hexagonal Hf3MoN4 (#187) | PET-OMAD-S (machine-learned potential) (remark: without LO-TO splitting) | highest zone-center phonon: 618 cm⁻¹
kotulskite (PdTe) (P63/mmc), -1.5% biaxial strain in the (0001) plane | r²SCAN | volume: 21.5 Å³ per atom; vs experimental value: unstrained PdTe (P63/mmc): volume 21.17 Å³/atom (diffraction)
tetragonal PS4Y (#82), lattice fixed to that of InPS4 | AM05 | calculated smallest direct gap: 2.306 eV
laurite (RuS2) | revTPSS (remark: doubtful: it includes the strain energy of another functional's geometry) | formation energy: -0.53 eV per atom; vs experimental value: formation enthalpy -206 kJ/mol, or -0.711 eV per atom
rutile SnO2 (P42/mnm), +2.25% biaxial strain in the (001) plane | rigid-ion Morse (force field) | energy relative to the unstrained cell: 14.81 meV/atom | mean in-plane stress, positive in tension: 8.481 GPa
wurtzite OZn (#186), (0001) in-plane biaxial strain of +1.2% | PBEsol on HSE06 bands+SOC | electron mobility at 300 K (mean over directions): 310.8 cm²/(V s) | electron mobility at 300 K (in the strained plane, on average): 342.6 cm²/(V s) | electron mobility at 300 K (normal to the strained plane): 247.1 cm²/(V s); vs experimental value: unstrained OZn (zincite, P63mc): electron mobility 200 cm²/(V s) (lattice mobility)
T2-Al2C2Mg, ε_[11-20] = +1%, uniaxial | GGA-PBE | energy relative to the unstrained cell: 0.833 meV/atom | uniaxial stress, positive in tension: 2.364 GPa
calcite-type AlBO3 | HSE06@PBE | calculated smallest direct gap: 8.112 eV